First-principles data

| crystal | space group | case | functional | remark | result | lab value |
|---|---|---|---|---|---|---|
| hexagonal cesium cadmium tribromide (10-10) surface | - | film thickness 6.8 Å | TPSS | doubtful: it includes the strain energy of another functional's geometry | E_surf 0.05 J/m² | - |
| Be3ZnO4 | Amm2 | chlorine incorporated on the oxygen sublattice (next to 4 Be), 1 of 16 replaced | SevenNet-0 (machine-learned potential) | - | ΔE_sub 3.72 eV | - |
| GeSiO4 | Pmn21 | (100) surface, 7.0 Å film | PBEsol | - | electron affinity (EA) 5.90 eV | - |
| Hf3Ti3Cr2N8 | Immm | - | WC | doubtful: it includes the strain energy of another functional's geometry | mixing enthalpy with respect to P4/mmm Ti3CrN4 and P4/mmm Hf3CrN4 23.27 meV per atom | - |
| Ba2TiNbO6 | Fm-3m | - | AM05 | - | DOS within ~0.4 eV of EF 0.207 states/eV per atom | - |
| Au2In4AgSn3 | Amm2 | - | PBEsol | - | D_calc 9.611 g cm⁻³; mean nearest-neighbour distance 3.034 Å; a 4.613 Å; b lattice parameter 4.588 Å; lattice parameter c 21.50 Å; avg. distance from Sn to its 12 NNs 3.201 Å | - |
| Ca3BN3 | P4/mmm | neutral calcium vacancy defect (6-fold site), 28-atom host supercell | PBE+D4 | doubtful | calculated width of the largest electronic gap close to EF 0.476 eV | - |
| GeSi2 (110) surface | C2/m | 11.1 Å thick hydrogen-passivated film | PBE | - | electron affinity (EA) 3.57 eV | - |
| arsenious oxide | Fdd2 | sheet, layer count 1 | r²SCAN+rVV10 | - | IP 6.29 eV | - |
| BaPbSn2S4 | C2/m | - | PBEsol | - | volume 26.4 Å3/atom | - |
| HfZrTa2Se8 | P2/m | arsenic incorporated on the selenium sublattice (next to 2 Hf and 1 Ta), 12.5% As doping | LDA+SOC | - | DOS within ~0.4 eV of EF 0.372 states/eV per atom | - |
| ScInAl2O6 | R3 | neutral In-on-Al antisite (site 2 of 2), 40-atom cell, from the pure elements | PBE | doubtful: it includes the strain energy of another functional's geometry | defect formation enthalpy ΔHf 4.91 eV | - |
| Mo2Ta2CN3 | P3m1 | neutral tantalum vacancy defect (next to 6 N), 32-atom host supercell | PBE | - | DOS within ~0.4 eV of EF 0.429 states/eV per atom | - |
| MgCd2Zn3O6 | P3m1 | neutral magnesium interstitial, 36-atom supercell, referenced to the pure elements | PBEsol+D3(BJ) | doubtful: it includes the strain energy of another functional's geometry | defect formation enthalpy ΔHf -1.57 eV | - |
| P | - | Ge substituting for P in a sheet, 1 in 32 | LDA | doubtful: it includes the strain energy of another functional's geometry | ΔE_sub 1.27 eV | - |
| PdNiSi2 (100) surface | Pmn21 | film thickness 8.5 Å | r2SCAN | - | vacuum work function 4.76 eV | - |
| Zn2STe (11-20) surface | P3m1 | film thickness 6.1 Å | HSE06 | - | calculated bandgap energy 3.04 eV | bulk ZnS0.5Te0.5 (alloy): band gap = 2.36 eV |
| H4SnN2F2 | C2/m | sheet, 2 layers thick | vdW-DF-C09 | - | IP 6.09 eV | - |
| HfTiO4 | P2/c | - | MACE-MPA-0+D3(BJ) (machine-learned potential) | - | formation enthalpy -3.48 eV per atom | HfTiO4 (orthorhombic alpha-PbO2 type, disordered, Pbcn): formation enthalpy = -2034 kJ/mol (powder, 298 K, oxide-melt solution calorimetry with tabulated oxide enthalpies) |
| SiC | P21 | - | PBEsol | - | volume 10.6 Å3/atom | SiC (R3m): volume = 10.36 Å³/atom (diffraction) |
| LiCa3MgB3N6 | R-3m | - | PBEsol | doubtful: the cell and its end members may not have kept one structure | mixing enthalpy with respect to Im-3m LiCa4B3N6 and Im-3m LiMg4B3N6 -6.014 meV per atom | - |
| Sn2SSe | Amm2 | sheet, 4 layers thick | HSE06@PBE | - | calculated bandgap energy 0.88 eV | - |
| Ta2Si3C5 | I-4m2 | - | MACE-MPA-0 (machine-learned potential) | - | formation enthalpy 0.03 eV per atom | - |
| Hf3TiC4 (110) surface | P4/mmm | film thickness 11.4 Å | PBEsol | - | mean nearest-neighbour distance 2.207 Å; geometric slab thickness excluding atomic radii 9.211 Å; shortest interatomic distance d_min 2.079 Å | - |